Simulation summary

Crystal	Symmetry	Case	experimental value	Theory	Result
HfGa2	Cmcm	-	-	PET-OMAD-S (machine-learned potential)	lowest optical phonon at the zone centre (negative if imaginary) 72.78 cm⁻¹
La2SbTe	R-3m	-	-	SevenNet-l3i5 (machine-learned potential)	lowest optical phonon at the zone centre (negative if imaginary) 79.11 cm⁻¹
MgIn2P2	P63/mmc	-	-	PBEsol	lowest optical phonon at the zone centre (negative if imaginary) 34.42 cm⁻¹
Ti6N	P-31m	-	-	PET-OMAD-S (machine-learned potential)	lowest optical phonon at the zone centre (negative if imaginary) 150.9 cm⁻¹
MnIrPtAl	F-43m	-	-	HSE06	lowest optical phonon at the zone centre (negative if imaginary) 143.8 cm⁻¹
In4Al3PAs6	R3m	-	-	MACE-MPA-0 (machine-learned potential)	lowest optical phonon at the zone centre (negative if imaginary) 26.65 cm⁻¹
ThTeF2	Pmmn	-1.6% uniaxial strain along [001]	-	PBEsol	lowest optical phonon at the zone centre (negative if imaginary) 65.38 cm⁻¹
Pb2ZrTiO6	Cm	-4.5% biaxial strain in the (010) plane, other dimensions held	-	PBEsol	lowest optical phonon at the zone centre (negative if imaginary) 37.92 cm⁻¹
1T-MnSe2	P-3m1	+2.25% biaxial strain in the (0001) plane	-	r2SCAN+rVV10	lowest optical phonon at the zone centre (negative if imaginary) 136.4 cm⁻¹
MgSnN2	I-42d	-	-	PET-MAD-S 1.6 (machine-learned potential)	lowest optical phonon at the zone centre (negative if imaginary) 172.3 cm⁻¹
HfMoN2	P-6	-	-	PBEsol	lowest optical phonon at the zone centre (negative if imaginary) 133.2 cm⁻¹; resistivity from phonons at 300 K (in the basal plane) 43.23 μΩ cm; resistivity from phonons at 300 K (along c) 41.31 μΩ cm; electron-phonon coupling constant λ 0.228; electrons' mean free path at 300 K 9.683 nm
In2GeS	R-3m	-	-	r2SCAN	lowest optical phonon at the zone centre (negative if imaginary) 82.79 cm⁻¹
Ti3Si	Pm-3n	on the lattice of V3Si	-	PBEsol	lowest optical phonon at the zone centre (negative if imaginary) 217.2 cm⁻¹
W3Ge	Pm-3n	-	-	SevenNet-l3i5 (machine-learned potential)	lowest optical phonon at the zone centre (negative if imaginary) 72.52 cm⁻¹
VCoSi	F-43m	+1.6% biaxial strain in the (001) plane	-	PBEsol	lowest optical phonon at the zone centre (negative if imaginary) 290.6 cm⁻¹; mean lattice thermal conductivity at 300 K 50.87 W/(m K); lattice thermal conductivity across the c axis at 300 K 49.45 W/(m K); lattice thermal conductivity along the c axis at 300 K 53.72 W/(m K); mean lattice thermal conductivity at 300 K with a single isotope of each element 51.61 W/(m K)
Ta2V2CN	P-3m1	-	-	PBEsol	lowest optical phonon at the zone centre (negative if imaginary) 87.07 cm⁻¹; resistivity from phonons at 300 K (in the basal plane) 22.25 μΩ cm; resistivity from phonons at 300 K (along c) 23.41 μΩ cm; electron-phonon coupling constant λ 0.372; electrons' mean free path at 300 K 6.569 nm
2H-MoTe2	-	+1% uniaxial strain along [11-20]	unstrained MoTe2 (P63/mmc): thermal conductivity 19 W/(m K) (single crystal, in the basal plane, 300 K, beam-offset TDTR)	r2SCAN+rVV10	lowest optical phonon at the zone centre (negative if imaginary) 23.28 cm⁻¹; mean lattice thermal conductivity at 300 K 18.54 W/(m K); lattice thermal conductivity across the c axis at 300 K 26.65 W/(m K); mean lattice thermal conductivity at 300 K with a single isotope of each element 19.85 W/(m K)
Ba2CuNiGe6	Amm2	on the lattice of Ba2CuAgGe6	-	PBEsol	lowest optical phonon at the zone centre (negative if imaginary) 74.15 cm⁻¹
Ta2Pd3Ag	P4mm	-	-	PBEsol	lowest optical phonon at the zone centre (negative if imaginary) 79.56 cm⁻¹
Ca2O5I	C2	-	-	PBEsol	lowest optical phonon at the zone centre (negative if imaginary) 148.5 cm⁻¹
Cs3AuC4N4	R3c	-	-	r2SCAN	lowest optical phonon at the zone centre (negative if imaginary) 14.82 cm⁻¹; mean electronic relative permittivity 2.570; long-wavelength refractive index (mean over directions) 1.603; birefringence (extraordinary less ordinary index) -0.002
Ga5P4Sb	Imm2	+1% biaxial strain in the (100) plane	-	HSE06	lowest optical phonon at the zone centre (negative if imaginary) 64.94 cm⁻¹
CaCdAl8O14	C2	+1.5% uniaxial strain along [010], other dimensions held	-	PBEsol	lowest optical phonon at the zone centre (negative if imaginary) 56.47 cm⁻¹; mean electronic relative permittivity 2.986; long-wavelength refractive index (mean over directions) 1.728
Ta5Zn	P-62m	-	-	r2SCAN	lowest optical phonon at the zone centre (negative if imaginary) -65.93 cm⁻¹
CsK2BiO4	I-42m	at 5 GPa	-	PBEsol	lowest optical phonon at the zone centre (negative if imaginary) 75.57 cm⁻¹; mean electronic relative permittivity 3.399; long-wavelength refractive index (mean over directions) 1.844; birefringence (extraordinary less ordinary index) -0.030
IrPdO2	R-3m	-	-	PET-OMAD-S (machine-learned potential)	lowest optical phonon at the zone centre (negative if imaginary) 123.2 cm⁻¹
Ag2PS3	Imm2	-	-	SG4	lowest optical phonon at the zone centre (negative if imaginary) 42.60 cm⁻¹
Mg3GeN	Pm-3m	-	-	r2SCAN	lowest optical phonon at the zone centre (negative if imaginary) 166.2 cm⁻¹
OsOBr2	Immm	on the lattice of OsOCl2	-	HSE06+D3(BJ)	lowest optical phonon at the zone centre (negative if imaginary) 104.5 cm⁻¹
BaSrSeSO8	P3m1	+1% biaxial strain in the (10-10) plane, other dimensions held	-	r2SCAN	lowest optical phonon at the zone centre (negative if imaginary) -48.79 cm⁻¹; mean electronic relative permittivity 2.415; long-wavelength refractive index (mean over directions) 1.554
Mg3Au2Zn	P4/mmm	-	-	PBEsol	lowest optical phonon at the zone centre (negative if imaginary) 60.79 cm⁻¹
InAlSb2	R3m	-	-	r2SCAN	lowest optical phonon at the zone centre (negative if imaginary) 31.08 cm⁻¹